{"formula": "orthorhombic Bi2GeO5", "sg": "Cmc21, #36", "xc": "r2SCAN+rVV10", "average volume per atom [Å^3/atom]": 14.3, "measured": "volume = 14.46 Å³/atom (diffraction)"}
{"formula": "Tb3Rh2Cd3", "sg": "P-62m", "xc": "r2SCAN", "ρ [g/cm³]": 9.44, "E_hull (compound itself excluded from the hull) [meV atom⁻¹]": -2, "total density of states (TDOS) at EF [per eV per atom]": 0.83}
{"formula": "tetragonal CuCaSF", "sg": "P4/nmm, #129", "xc": "HSE06", "B (HSE06) [GPa]": 76.6, "elastic shear modulus μ at the HSE06 level [GPa]": 38, "Young's modulus calculated with HSE06 [GPa]": 99}
{"formula": "zinc-blende cadmium selenide", "sg": "F-43m, #216", "xc": "r2SCAN+rVV10", "formation energy per atom [eV per atom]": -0.73, "measured": "CdSe (P63mc): formation enthalpy = -144 kJ/mol (at 298 K, from vapour pressures and emf measurements)"}
{"formula": "Ba3MgTa2O9", "sg": "P-3m1", "xc": "r2SCAN", "average volume per atom [Å^3/atom]": 13.7, "measured": "volume = 13.65 Å³/atom (diffraction)"}
{"formula": "anti-bixbyite magnesium nitride", "xc": "HSE06", "calculated electronic band gap [eV]": 2.75, "measured": "band gap = 2.8 eV (anti-bixbyite)"}
{"formula": "Tl2Ag2GeTe4", "sg": "Fmm2", "xc": "HSE06 with spin-orbit coupling", "minimum direct gap minus fundamental gap from HSE06 with spin-orbit coupling [eV]": 0.20, "HSE06 band gap reduction due to spin-orbit coupling [eV]": 0.17, "HSE06 band gap without SOC [eV]": 0.53}
{"formula": "BaSr2O3", "sg": "P-3m1", "xc": "r2SCAN", "formation energy per atom [eV per atom]": -2.88}
{"formula": "Mg3Te2S", "sg": "P3m1", "xc": "HSE06", "calculated electronic band gap [eV]": 2.56}
{"formula": "hexagonal CdFe", "sg": "P6/mmm, #191", "xc": "r2SCAN+DMFT at 600 K with a fixed double counting, paramagnetic", "DMFT gap in the paramagnetic phase [eV]": 0.0, "largest instantaneous local magnetic moment along one axis from DMFT [Bohr magnetons]": 2.48, "DMFT long-time local moment along one axis in the paramagnetic state, maximum over sites [Bohr magnetons]": 2.14}
{"formula": "orthorhombic WSc3O7", "sg": "C2221, #20", "xc": "r2SCAN+U", "average volume per atom [Å^3/atom]": 11.4}
{"formula": "NaLiFe2Sn4O12", "sg": "C2", "xc": "HSE06", "average volume per atom [Å^3/atom]": 13.3}